Computed values

DFT (r2SCAN) predicts that WCoCuAl (space group Pmm2) has a density of 10.93 g/cm³, a mean distance to the nearest neighbour of 2.463 Å, a lattice constant a of 2.797 Å, a lattice constant b of 2.799 Å, a lattice constant c of 6.466 Å and a mean distance from the W site to its 12 nearest neighbours of 2.731 Å.
Measurements on K2Te (Fm-3m) find a density of 2.51 g/cm³ (fluorite, X-ray) and a = 8.152 Å (antifluorite). DFT (r2SCAN) predicts that antifluorite dipotassium telluride has a density of 2.494 g/cm³, a mean distance to the nearest neighbour of 3.544 Å, a lattice constant a of 8.184 Å and a mean distance from the K site to its 4 nearest neighbours of 3.544 Å.
DFT (PBEsol) gives Co6 Fe1 Mn1 (space group P4/mmm) a density of 9.399 g/cm³, a mean distance to the nearest neighbour of 2.422 Å, a lattice constant a of 3.448 Å, a lattice constant c of 6.900 Å and a mean distance from the Co site to its 12 nearest neighbours of 2.439 Å.
DFT (PBEsol) gives N2 Ta1 V1 (space group Amm2) a density of 11.25 g/cm³, a mean distance to the nearest neighbour of 2.114 Å, a lattice constant a of 5.520 Å, a lattice constant b of 2.845 Å, a lattice constant c of 14.66 Å and a mean distance from the V site to its 6 nearest neighbours of 2.115 Å.
rVV10 predicts that Pb2Ti2Te5 (space group P-3m1) has a density of 7.031 g/cm³, a mean distance to the nearest neighbour of 2.945 Å, a lattice constant a of 3.929 Å, a lattice constant c of 20.28 Å and a mean distance from the Ti site to its 6 nearest neighbours of 2.826 Å.
DFT (r2SCAN) gives Pb1 V3 (space group P6_3/mmc) a density of 9.289 g/cm³, a mean distance to the nearest neighbour of 2.594 Å, a lattice constant a of 5.730 Å, a lattice constant c of 4.527 Å and a mean distance from the Pb site to its 12 nearest neighbours of 2.903 Å.
As measured, BiAlO3 (R3c) has a density of 8.201 g/cm³ (perovskite, from unit-cell volume) and a = 5.375, c = 13.391 Å (powder). DFT (PBEsol) gives rhombohedral BiAlO3 (space group R3c) (started as R3c) a density of 8.573 g/cm³, a mean distance to the nearest neighbour of 1.974 Å, a lattice constant a of 5.363 Å, a lattice constant c of 13.25 Å and a shortest distance from Bi to another atom of 2.342 Å.
DFT (r2SCAN) predicts that Ba1 O6 Sr1 Zr2 (space group P4/mmm) has a density of 5.739 g/cm³, a mean distance to the nearest neighbour of 2.252 Å, a lattice constant a of 4.176 Å, a lattice constant c of 8.351 Å and a shortest distance from Zr to another atom of 2.060 Å.
DFT (r2SCAN) gives C15 Laves phase BaPd2 (space group Fd-3m) (+0.8% biaxial strain in the (001) plane) a density of 8.976 g/cm³, a mean distance to the nearest neighbour of 2.988 Å, a shortest distance from Ba to its first shell of neighbours of 3.300 Å, a longest distance from Ba to its first shell of neighbours of 3.478 Å and a strain normal to the (001) plane of -1.050 %.
DFT (LDA) gives C3 Ge2 Sn5 (space group R3m) a density of 6.873 g/cm³, a mean distance to the nearest neighbour of 2.200 Å, a lattice constant a of 3.247 Å, a lattice constant c of 61.52 Å and a mean distance from the Sn site to its first shell of neighbours of 2.916 Å.
DFT (PBEsol) gives Nb1 O6 Pb2 Zr1 (space group Fm-3m) (+0.8% biaxial strain in the (001) plane) a density of 8.331 g/cm³, a mean distance to the nearest neighbour of 2.192 Å, a shortest distance from Zr to its first shell of neighbours of 2.079 Å, a longest distance from Zr to its first shell of neighbours of 2.107 Å and a strain normal to the (001) plane of -0.485 %.
DFT (PBEsol) gives GaScO3 (space group Cm) a density of 4.829 g/cm³, a mean distance to the nearest neighbour of 1.944 Å, a lattice constant a of 11.78 Å, a lattice constant b of 3.090 Å, a lattice constant c of 6.418 Å and a β of the conventional cell of 106.7 °.
DFT (PBEsol) predicts that Cd1 Mg2 O4 Zn1 (space group C2/m) has a density of 5.741 g/cm³, a mean distance to the nearest neighbour of 2.149 Å, a lattice constant a of 10.72 Å, a lattice constant b of 6.205 Å, a lattice constant c of 7.575 Å and a β of the conventional cell of 90.16 °.
DFT (PBEsol) gives C5 Nb1 Si4 (space group R3m) a density of 3.986 g/cm³, a mean distance to the nearest neighbour of 1.910 Å, a lattice constant a of 3.118 Å, a lattice constant c of 39.39 Å and a mean distance from the Nb site to its 4 nearest neighbours of 2.066 Å.
DFT (PBE) gives O5 Si1 Zn3 (space group R3m) a density of 4.760 g/cm³, a mean distance to the nearest neighbour of 1.821 Å, a lattice constant a of 6.462 Å, a lattice constant c of 26.41 Å and a mean distance from the Zn site to its 6 nearest neighbours of 2.236 Å.
Experiment gives Zn2GeO4 (R-3) a density of 4.823 g/cm³. DFT (PBE) gives cubic spinel zinc orthogermanate a density of 5.876 g/cm³, a mean distance to the nearest neighbour of 1.905 Å, a lattice constant a of 8.456 Å and a mean distance from the Ge site to its 4 nearest neighbours of 1.818 Å.
DFT (PBE) predicts that SnSiO4 (space group Cmmm) has a density of 5.711 g/cm³, a mean distance to the nearest neighbour of 1.858 Å, a lattice constant a of 6.331 Å, a lattice constant b of 6.503 Å, a lattice constant c of 2.978 Å and a mean distance from the Si site to its 6 nearest neighbours of 1.850 Å.
DFT (PBE) predicts that Cu1 Mg1 O2 (space group Cm) has a density of 4.127 g/cm³, a mean distance to the nearest neighbour of 1.974 Å, a lattice constant a of 11.89 Å, a lattice constant b of 3.266 Å, a lattice constant c of 5.630 Å and a β of the conventional cell of 118.1 °.
DFT (PBE) predicts that Hg3 S1 Se1 Te1 (space group P3m1) has a density of 7.388 g/cm³, a mean distance to the nearest neighbour of 2.683 Å, a lattice constant a of 4.462 Å and a mean distance from the Hg site to its 4 nearest neighbours of 2.738 Å.
DFT (PBEsol) gives Ca1 O3 Ta1 (space group Pm-3m) (-0.75% uniaxial strain along [110]) a density of 7.058 g/cm³, a mean distance to the nearest neighbour of 2.154 Å, a shortest distance from Ca to its first shell of neighbours of 2.798 Å, a longest distance from Ca to its first shell of neighbours of 2.836 Å and a mean transverse strain of 0.323 %.
DFT (PBE) gives NaGeN (space group P63mc) a density of 4.151 g/cm³, a mean distance to the nearest neighbour of 2.176 Å, a lattice constant a of 3.104 Å, a lattice constant c of 10.51 Å and a mean distance from the Na site to its 13 nearest neighbours of 2.980 Å.
DFT (PBEsol) gives Al10 Nb1 W1 (space group P312) a density of 4.846 g/cm³, a mean distance to the nearest neighbour of 2.757 Å, a lattice constant a of 4.923 Å, a lattice constant c of 8.924 Å and a mean distance from the W site to its 12 nearest neighbours of 2.793 Å.
DFT (PBE) predicts that ordered Hf0.25Zr0.75S2 (space group P-4m2) has a density of 4.716 g/cm³, a mean distance to the nearest neighbour of 2.551 Å, a lattice constant a of 4.411 Å, a lattice constant c of 12.83 Å and a mean distance from the S site to its 2 nearest neighbours of 2.551 Å.
DFT (PBE) gives Cd3 S2 Se1 (space group P-3m1) a density of 6.114 g/cm³, a mean distance to the nearest neighbour of 2.779 Å, a lattice constant a of 3.944 Å, a lattice constant c of 9.683 Å and a mean distance from the Cd site to its 6 nearest neighbours of 2.791 Å.
rVV10 gives Se2 Ta3 Te6 W1 (space group P3m1) a density of 8.607 g/cm³, a mean distance to the nearest neighbour of 2.756 Å, a lattice constant a of 3.634 Å, a lattice constant c of 27.84 Å and a mean distance from the Ta site to its 6 nearest neighbours of 2.793 Å.
DFT (PBEsol) gives Li2GaAlO4 (space group P-3m1) a density of 3.516 g/cm³, a mean distance to the nearest neighbour of 1.813 Å, a lattice constant a of 2.932 Å, a lattice constant c of 11.08 Å and a mean distance from the Li site to its 2 nearest neighbours of 1.760 Å.
DFT (PBEsol) gives Ba2 La1 O6 Ta1 (space group Fm-3m) a density of 7.061 g/cm³, a mean distance to the nearest neighbour of 2.241 Å, a lattice constant a of 8.660 Å and a mean distance from the La site to its 6 nearest neighbours of 2.338 Å.
DFT (PBE) gives Sn3SiO8 (space group Pmmm) (Pmmm order with 0% unlike pairs) a density of 6.168 g/cm³, a mean distance to the nearest neighbour of 1.969 Å, a lattice constant a of 3.121 Å, a lattice constant b of 6.588 Å and a lattice constant c of 6.707 Å.
DFT (PBE) gives Ga1 Ge2 Nb1 (space group P6_3mc) a density of 6.486 g/cm³, a mean distance to the nearest neighbour of 2.601 Å, a lattice constant a of 4.137 Å, a lattice constant c of 10.63 Å and a mean distance from the Nb site to its 7 nearest neighbours of 2.738 Å.
DFT (PBEsol) gives Ga2 In1 N3 (space group R3) a density of 6.472 g/cm³, a mean distance to the nearest neighbour of 1.975 Å, a lattice constant a of 5.716 Å, a lattice constant c of 16.12 Å and a mean distance from the N site to its 4 nearest neighbours of 2.022 Å.
rev-vdW-DF2 gives B2 N1 Sb1 (space group P-6m2) a density of 4.243 g/cm³, a mean distance to the nearest neighbour of 1.941 Å, a lattice constant a of 3.362 Å and a mean distance from the Sb site to its 3 nearest neighbours of 1.941 Å.
In experiments on CaCd2 (P63/mmc), a = 5.993, c = 9.654 Å (C14). DFT (PBEsol) predicts that C14 Laves phase CaCd2 has a density of 6.081 g/cm³, a mean distance to the nearest neighbour of 3.064 Å, a lattice constant a of 5.982 Å, a lattice constant c of 9.336 Å and a mean distance from the Cd site to its 6 nearest neighbours of 2.960 Å.